- silver mercury cadmium selenide (AgHg3Cd8Se12) [P1]: r²SCANh net magnetic moment 0.00 μB per atom
- zinc-blende CoO: r2SCAN formation energy -1.11 eV per atom [measured: CoO (Fm-3m): formation enthalpy = -237.9 kJ/mol]
- gadolinium cobalt germanide (Gd3Co2Ge7) [Cmmm]: r2SCAN density 8.28 g/cm³, energy above competing phases 9 meV/atom, cohesive energy 4.62 eV/atom, states at Fermi level 0.52 per eV per atom
- As8Te3 [R-3m]: r²SCAN+D4 shear modulus 25 GPa, Young's modulus 62 GPa